First-principles data

Compound & Space group & Functional & V/N [Å³ per atom] & experimental value \\
\hline
PtPd4Sr & #65 & r2SCAN & 18.6 & - \\
PdRh2La4 & #122 & r2SCAN & 26.6 & - \\
La5Au2Zn & I4/mcm & r2SCAN & 29.5 & - \\
Cu2CoTi3P6O24 & #1 & r2SCAN+U & 12.1 & - \\
V2LiSe4 & #12 & r2SCAN & 20.3 & - \\
U2O5 & #15 & r2SCAN+U & 16.1 & U2O5 (Pnma): volume 16.04 Å³/atom (diffraction) \\
ZnGaAl2 & P63/mmc & r2SCAN & 15.8 & - \\
γ-brass In4Ag9 & - & r2SCAN & 18.8 & volume 18.78 Å³/atom (diffraction) \\